Computed values

RPBE gives MnFePd6 (P4/mmm, tetragonal) a net moment of 1.10 μB/atom.
optB88-vdW predicts that ordered In0.75Ga0.25Sb (R3m, rhombohedral) (+2.25% [0001] uniaxial strain) has a theoretical band gap of 0.00 eV.
PBEsol predicts that L10 NiFe ((001)-plane biaxial strain: -1%) has a strain normal to the (001) plane of 1.001 %.
MACE-MPA-0 (machine-learned potential) gives EuH2 (P42/mnm) an energy relative to the Pnma structure of 188.6 meV/atom.
LDA gives ZnC2S4 (P2_1/c, monoclinic) (uniaxially strained by -1.5% along [001], zero transverse strain) a density of states within about 0.4 eV of the Fermi level of 0.254 states/eV per atom.
PBE predicts that BaSrTi2O6 (R3m, rhombohedral) (-2.4% biaxial strain parallel to (0001), zero out-of-plane strain) has a mean electron mass of 0.77 m_e.
PBE predicts that rutile TaO2 ((001)-plane biaxial strain: +1%) has a volume of 12.1 Å³/atom. In experiments on unstrained TaO2 (I41/a), the volume is 11.31 Å³/atom (diffraction).
PET-OMAD-S (machine-learned potential) gives Ag3CuCl2Br2 (R-3m) (at 1 GPa) a volume of 19.9 Å³/atom.
PET-MAD-S 1.6 (machine-learned potential) gives rutile SnO2 ((001)-plane biaxial strain: +0.8%) a volume of 12.2 Å³/atom. In experiments on unstrained SnO2 (P42/mnm), the volume is 11.91 Å³/atom (diffraction).
MACE-MPA-0+D3(BJ) (machine-learned potential) predicts that ordered InSe0.5S0.5 (P-6m2, hexagonal) (remark: without LO-TO splitting) has a top optical phonon of 290 cm-1.
RPBE gives Sn2GeSe3 (P-3m1, trigonal) ([11-20]–[0001] shear strain: +4.5%) an energy relative to the unstrained cell of 7.394 meV/atom and a shear stress of 1.871 GPa.
HSE06@PBE predicts that ordered Mg0.75Zn0.25O (P-6m2, hexagonal) has a theoretical smallest direct gap of 4.476 eV.